Computed values

Calculations on alpha-SnPbF4 [P4/nmm] with DFT-PBE yield a calculated lowest direct bandgap of 3.421 eV. In experiments on SnPbF4 (fluorite, Fm-3m), the band gap is 3.5 eV (quenched to room temperature). With DFT-PBEsol, we obtain for Sr2HfTiO6 [P4mm] a hole effective mass m_h* harmonically averaged over directions of 1.241 m_0. With SevenNet-l3i5 (machine-learned potential), we obtain for orthorhombic Na3InO2 [Pmmm] a B_0 of 31 GPa. With DFT-PBEsol, we obtain for pyrochlore Ta2Cd2O7 an a-axis lattice constant of 10.39 Å, a density of 8.266 g/cc, a mean distance to the closest neighbouring atom of 2.046 Å, a shortest O nearest-neighbour distance of 1.969 Å and a maximum first-shell bond length around oxygen of 2.250 Å. When it is measured, a = 10.38 Å (diffraction). Calculations on MgHgZn2O4 [P3m1] (+6.75% shear strain between [0001] and [1-100]) with r2SCAN0 yield a calculated energy gap of 1.96 eV. Calculations on tetragonal FeMnCaP2 [I-4m2] with PET-OMat-S (machine-learned potential) yield an average volume per atom of 14.7 Å^3/atom. Calculations on orthorhombic Pb4SSe3 [Pmm2] (space group Pmm2 prior to optimization) with PET-MAD-S 1.6 (machine-learned potential) (remark: doubtful: it includes the strain energy of another functional's geometry) yield a ΔE_f of -0.68 eV per atom. With DFT-PBEsol, we obtain for a free-standing 2D crystal of Mn2AsPS6 a highest spin moment of any atom of 1.975 μB. With DFT-PBE, we obtain for orthorhombic Ni2Rh3La2C4 [Fmmm] a highest spin moment of any atom of 0.000 μB. Calculations on orthorhombic Mn4O5 [Cmcm] with DFT-PBE (remark: not the ground state) yield a ΔE_f of -1.44 eV per atom. With DFT-r2SCAN, we obtain for tetragonal HfTiCN [P4/mmm] (uniaxial ε_[001] = +1.6%, ε_⊥ = 0) a DOS near E_F (about ±0.2 eV) of 0.305 states/eV per atom, an average Fermi velocity of 6.531 10⁵ m/s, a strain-induced change in total energy of 5.112 meV atom⁻¹ and a uniaxial normal stress (compression negative) of 8.841 GPa. Calculations on Ag3In [P-6m2] with DFT-PBEsol (remark: doubtful) yield a DOS near E_F (about ±0.2 eV) of 0.283 states/eV per atom and an average Fermi velocity of 9.419 10⁵ m/s. Calculations on PbHg2SeTe2 [Imm2] with DFT-HSE06 yield a calculated energy gap of 0.70 eV. With DFT-PBE, we obtain for beta-Si3N4 (sheared by +3% between the [1-100] and [11-20] axes) an electron band mass of 0.50 m_0. Experiment gives Si3N4 (amorphous) an electron mass of 0.5 m_e (film, approximate value). With rSCAN, we obtain for orthorhombic Al4PAs2Sb [Pmm2] an electron band mass of 0.29 m_0. With DFT (LDA), we obtain for ZrTiSi4 [Amm2] (-2.4% biaxial strain in the (100) plane) a maximum first-shell bond length around silicon of 3.040 Å and a lattice strain perpendicular to the (100) planes of 1.399 %.